DFT results

[HSE12s] (010) CuGaSTe surface (Cc, No. 9), 12.0 Å thick layer: computed smallest valence-to-conduction band gap at the same k-point = 2.401 eV
[DFT-HSE06] (11-20) AuCoS2 surface (P63/mmc, No. 194), 6.6 Å thick layer: computed smallest valence-to-conduction band gap at the same k-point = 1.244 eV
[DFT-HSE06] (010) YSbS3 surface (P21/m, No. 11), 10.1 Å thick layer: computed smallest valence-to-conduction band gap at the same k-point = 2.203 eV
[DFT (LDA)] (010) B3PAsSb surface (Cm, No. 8), 3.4 Å thick layer: computed smallest valence-to-conduction band gap at the same k-point = 1.340 eV
[DFT-HSE06] PdF4 (Fdd2, No. 43): computed smallest valence-to-conduction band gap at the same k-point = 2.902 eV
[DFT-HSE06] (010) In5P2As2Sb surface (Cm, No. 8), 6.5 Å thick layer: computed smallest valence-to-conduction band gap at the same k-point = 1.424 eV
[HISS] (001) KGaSe2 surface (C2/c, No. 15), 10.7 Å thick layer: computed smallest valence-to-conduction band gap at the same k-point = 3.840 eV
[DFT-HSE06] CdS (Pmmn), (010) surface, 12.7 Å film: computed smallest valence-to-conduction band gap at the same k-point = 2.482 eV; vs measured: bulk CdS (P63mc): band gap 2.4 eV (295 K)
[DFT-HSE06] CdGaSbTe (R3m, No. 160): computed smallest valence-to-conduction band gap at the same k-point = 0.608 eV
[DFT-HSE06] (001) BaTiO3 surface (C2/c, No. 15), 5.9 Å thick layer: computed smallest valence-to-conduction band gap at the same k-point = 5.008 eV; vs measured: bulk BaTiO3 (tetragonal, P4mm): smallest direct gap 3.05 eV (single crystal, 298 K, from k^2 extrapolation, optical absorption edge)
[WC] (001) LiYS2 surface (I41/amd, No. 141), 11.0 Å thick layer: computed smallest valence-to-conduction band gap at the same k-point = 1.968 eV
[DFT-HSE06] (110) RbHgF2Br surface (P21/m, No. 11), 7.8 Å thick layer: computed smallest valence-to-conduction band gap at the same k-point = 4.010 eV
[DFT (LDA)] Ga2O3 (Pbcn): computed smallest valence-to-conduction band gap at the same k-point = 2.738 eV; vs measured: Ga2O3 (β, C2/m): smallest direct gap 4.9 eV (ARPES)
[DFT-HSE06] Mg2GeO4 (Pbam, No. 55): computed smallest valence-to-conduction band gap at the same k-point = 5.409 eV; vs measured: Mg2GeO4 (spinel, Fd-3m): optical gap 5.1 eV (film, spectroscopic ellipsometry)
[HSE12] Rh2O3 (Pbcn), (010) surface, 7.7 Å film: computed smallest valence-to-conduction band gap at the same k-point = 1.406 eV; vs measured: bulk Rh2O3 (III, Pbca): band gap 1.2 eV
[HSE06+D3] HfSSe (Cm), sheet, 1 layer: computed smallest valence-to-conduction band gap at the same k-point = 1.641 eV
[DFT-HSE06] SrO3 (Aea2, No. 41): computed smallest valence-to-conduction band gap at the same k-point = 4.537 eV, hole effective mass (harmonic mean over directions) = 2.113 m_0
[GW (G0W0 from r2SCAN)] LiSrP (P63/mmc), (11-20) surface, 8.7 Å film: computed smallest valence-to-conduction band gap at the same k-point = 2.064 eV
[DFT-HSE06] Cs5CuSb2 (R-3m, No. 166): computed smallest valence-to-conduction band gap at the same k-point = 1.811 eV
[DFT-HSE06] (100) Sn4GeSe5 surface (I4, No. 79), 13.9 Å thick layer: computed smallest valence-to-conduction band gap at the same k-point = 0.687 eV
[r2SCAN+D3(BJ)-ATM] Hf3Ti2S2Se8 (C2/m, No. 12): computed smallest valence-to-conduction band gap at the same k-point = 0.224 eV
[DFT-HSE06] Pt2AgTe3 (P-3m1), (0001) surface, 15.5 Å film (remark: doubtful): computed smallest valence-to-conduction band gap at the same k-point = 0.446 eV
[rev-vdW-DF2] YFBr2 (P63/mmc, No. 194), 2D form, 2 monolayers: computed smallest valence-to-conduction band gap at the same k-point = 3.822 eV
[DFT-HSE06] delafossite ScCuO2 (R-3m), (11-20) surface, 9.6 Å film: computed smallest valence-to-conduction band gap at the same k-point = 3.643 eV; vs measured: bulk ScCuO2 (3-layer polytype, R-3m): optical gap 3.88 eV (powder, UV-vis absorption spectra)
[DFT-HSE06] (11-20) Ca3N2 surface (P-3m1, No. 164), 7.7 Å thick layer: computed smallest valence-to-conduction band gap at the same k-point = 1.288 eV; vs measured: bulk Ca3N2 (α, anti-bixbyite, Ia-3): band gap 1.55 eV
[DFT (LDA)] (100) HgC4N2H4Br2 surface (C2/m, No. 12), 11.9 Å thick layer: computed smallest valence-to-conduction band gap at the same k-point = 2.032 eV
[DFT-PBEsol] YF3 (P-3c1): computed smallest valence-to-conduction band gap at the same k-point = 7.679 eV
[HSEsol] HgS (Pmn21, No. 31): computed smallest valence-to-conduction band gap at the same k-point = 1.418 eV, median photon energy hν for optical transitions = 4.605 eV; vs measured: HgS (P3121): band gap 2.0 eV (red form)
[DFT-HSE06] (010) Hf2RuPdBi2 surface (I-42d, No. 122), 9.0 Å thick layer: computed smallest valence-to-conduction band gap at the same k-point = 0.155 eV
[DFT-r2SCAN] (100) MgHg4STe4 surface (I-4m2, No. 119), 6.8 Å thick layer: computed smallest valence-to-conduction band gap at the same k-point = 0.902 eV
[DFT-HSE06] (100) CsRbPdSe2 surface (Imm2, No. 44), 11.5 Å thick layer: computed smallest valence-to-conduction band gap at the same k-point = 0.944 eV
[DFT-r2SCAN] (001) PbF3 surface (Fm-3m, No. 225), 9.0 Å thick layer: computed smallest valence-to-conduction band gap at the same k-point = 3.613 eV